Crystal, Symmetry, Case, Functional, Remark, Result, experimental value
Sn3ZrS7Te, P3m1, -, rVV10, -, volume per atom 24.4 Å3/atom, -
Ga5NP4, R3m, -, PET-OMAD-S+D3(BJ) (machine-learned potential), without LO-TO splitting, ω_max(Γ) 586 cm^-1, -
AlB5P5As, Pm, -, HSE, -, volume per atom 13.2 Å3/atom, -
alpha-lithium oxide, -, +1.5% strain applied along the [001] axis, PBEsol+D3(BJ), -, volume per atom 7.9 Å3/atom, unstrained Li2O (Fm-3m): volume 8.22 Å³/atom (diffraction)
tantalum digermanide, I4/mmm, -, PET-OMat-S (machine-learned potential), -, formation enthalpy -0.17 eV atom⁻¹, -
SrRuGe3, I4mm, -, r²SCAN, -, a 4.477 Å; lattice parameter c 10.12 Å; density 6.654 g cm⁻³; average nearest-neighbor distance ⟨dNN⟩ 2.591 Å, -
Ti2AgAl3, P3m1, -, GGA-PBEsol, -, c33 232.0 GPa; c44 35.89 GPa; orientationally averaged unscreened plasma frequency 3.996 eV; ab-plane unscreened plasma frequency 4.381 eV; ωp ∥ c 3.083 eV; orientationally averaged ρλ figure of merit 12.13 10⁻¹⁶ Ω m², -
Ag2AuGaF6, C2/m, -, r²SCAN, -, minimum optical phonon frequency ω_min at the Γ point (imaginary modes negative) 53.49 cm^-1, -